Compound; Symmetry; Case; Functional; Mean atomic volume [Å3/atom]; measured
IrBiTe; #198; -; LDA; 22.5; -
lonsdaleite Si; -; (0001) plane strained biaxially by +0.75%; SCC-DFTB (tight binding); 20.6; unstrained Si (Fd-3m): volume 20.02 Å³/atom (300 K, diffraction)
Hf2SnSSe5; P3m1; +1.6% uniaxial strain along [11-20]; rev-vdW-DF2; 25.6; -
Ta4Cr3; #139; -; MACE-MPA-0 (machine-learned potential); 15.4; -
TiMo3Si2C6; #156; -0.75% uniaxial deformation along [0001]; r2SCAN; 12.0; -
MoPt5; #10; -; HSE06; 15.1; -
Nb4VW3Al4; #10; -; MACE-MPA-0 (machine-learned potential); 16.5; -
ordered In0.5Al0.5N; #160; (10-10) plane strained biaxially by +1.5%; SevenNet-0 (machine-learned potential); 13.5; -
ordered ZnSiP0.5As1.5; #5; (001) plane strained biaxially by +2%; PET-OMat-S (machine-learned potential); 22.0; -
Mg2Cd2HgTe5; R3m; -1.2% biaxial strain in the (0001) plane; HSEsol+SOC; 33.1; -
TaW2S4; C2/m; -; r2SCAN; 16.5; -
ZrZnGa2; #123; -; r2SCAN; 16.5; -
HfTi2GeO8; #71; -; PET-MAD-S 1.6+D3(BJ) (machine-learned potential); 10.6; -
Mg3BN3; #123; pressure: 5 GPa; PBEsol; 10.3; Mg3BN3 (P63/mmc) at ambient pressure: volume 12.46 Å³/atom (diffraction)
La2PtAu; R3m; -; r2SCAN; 28.8; -
CaRu2Zn2B; P4/mmm; -; r2SCAN; 15.8; -